Calculations on the (001) surface of triclinic ZnSn<sub>2</sub>Se<sub>5</sub> (space group No. 2) with r²SCAN+rVV10 yield an ionization energy of 6.08 eV.
Calculations on monoclinic CuScI<sub>4</sub> (space group No. 12) with r²SCAN+D4 yield a volume per atom of 34.2 Å^3/atom.
Calculations on tetragonal Sr<sub>8</sub>Hf<sub>3</sub>Ge<sub>5</sub>O<sub>24</sub> (space group No. 139) with r2SCAN yield a volume per atom of 12.0 Å^3/atom.
Calculations on VO2 (space group Cmcm) with r²SCAN+U yield a ρ of 3.86 g/cm^3. In experiments on VO2 (P21/c), the density is 4.65 g/cm³.
With RPA, on RPBE's structures, we obtain for the (101) surface of L10 PtZn (space group No. 123) (sites: 2) an E<sub>ads</sub>^RPA(CO) of -1.17 eV.
With PET-MAD, on structures that it relaxed and DFT didn't, we obtain for the (010) surface of orthorhombic La<sub>2</sub>NiP (space group No. 63) (remark: on the La side of (010), C next to La, H to Ni) a dissociative adsorption energy of CH<sub>4</sub> with fragments on neighboring sites, relaxed and evaluated with a machine-learned potential of -0.60 eV.
Calculations on the (10-14) surface of hexagonal LiVO<sub>2</sub> (space group No. 194) with r2SCAN yield a surface energy of 2.10 J m-2.
With r2SCAN, we obtain for hexagonal Sc<sub>2</sub>Zr<sub>3</sub>Si<sub>3</sub> (space group No. 193) a ρ of 4.87 g/cm^3, a decomposition energy ΔE<sub>d</sub> (compound minus competing phases) of 15 meV atom⁻¹, an E<sub>coh</sub> per atom of 5.73 eV atom⁻¹ and a N(E<sub>F</sub>) of 0.39 per eV per atom.
Calculations on Li4Ba3Si2N6 (space group C2/m) with an estimate of Ce³⁺'s light (r²SCAN+U ΔSCF and a learned potential's force constants) yield an estimated Ce³⁺ Stokes shift of 0.29 eV and an estimated FWHM of each of the two Ce³⁺ emission bands at 300 K of 222 meV.
Calculations on tetragonal CsCuMoS<sub>4</sub> (space group No. 82) with r2SCAN yield a bulk elastic modulus of 18 GPa.
Calculations on NbSe (space group I41md) with r²SCAN+rVV10 yield a theoretical energy band gap of 0.00 eV.
With r2SCAN, we obtain for rhombohedral Tm<sub>3</sub>YS<sub>6</sub> (space group No. 146) a ρ of 5.35 g/cm^3 and a decomposition energy ΔE<sub>d</sub> (compound minus competing phases) of 15 meV atom⁻¹.